[EAM (force field)] AgCu (space group P4/mmm), ε_[100] = -1%, uniaxial: volume per atom = 15 A^3/atom
[MACE-MPA-0 (machine-learned potential)] Li4UO5 (space group I4/m), +2.25% biaxial strain in the (001) plane: volume per atom = 11 A^3/atom
[PBEsol+SOC] MgNi2Te3 (space group P6_322), biaxial ε_∥ = -0.8%, (0001) plane: volume per atom = 20 A^3/atom
[PET-OMat-S (machine-learned potential)] Sn4Ge5Si5 (space group R3m), biaxial ε_∥ = -1%, (0001) plane: volume per atom = 26 A^3/atom
[PBEsol] Nb2Ir2GaBi (space group I-42d): volume per atom = 19 A^3/atom
[HSE06+D3] HfS2I2 (space group P-1): volume per atom = 31 A^3/atom
[r2SCAN+D3(BJ)-ATM] C13H10N4O5 (space group C2), pressure: 1.5 GPa: volume per atom = 9 A^3/atom [experimental value: C13H10N4O5 (C2) at ambient pressure: volume = 9.89 Å³/atom (120 K, diffraction)]
[PET-OMAD-S (machine-learned potential)] Sc8AlInBi2N4 (space group Imm2), +1% biaxial strain in the (001) plane: volume per atom = 17 A^3/atom
[PBEsol] MnNi2 (space group P2_1/m), ε_[100] = +1.5%, uniaxial: volume per atom = 11 A^3/atom
[r2SCAN] Zn2CdS3 (space group Cmc2_1): volume per atom = 21 A^3/atom
[r2SCAN] Ni2MoGe2Si4 (space group C222): volume per atom = 14 A^3/atom
[PBEsol] Ru2Hf2C3 (space group C2/m), ε_[001] = +0.75%, uniaxial: volume per atom = 12 A^3/atom